Calculated properties

Crystal	Space group	Case	observed	Method	Volume [Å³/atom]
Sm₃FeO₆	Cmc2₁, #36	-	-	PBE+U	14.6
LiRuIn2	Fm-3m	+4.5% biaxial strain in the (110) plane	unstrained LiRuIn2 (Fm-3m): volume 16.69 Å³/atom (diffraction)	SevenNet-0 (machine-learned potential)	18.2
HfTiO₄	P4̄2₁m, #113	(001) plane strained biaxially by -1.2%	-	SevenNet-0 (machine-learned potential)	11.5
A15 V₃Ga	Pm3̄n, #223	at 4 gigapascals	-	GGA-PBEsol	12.9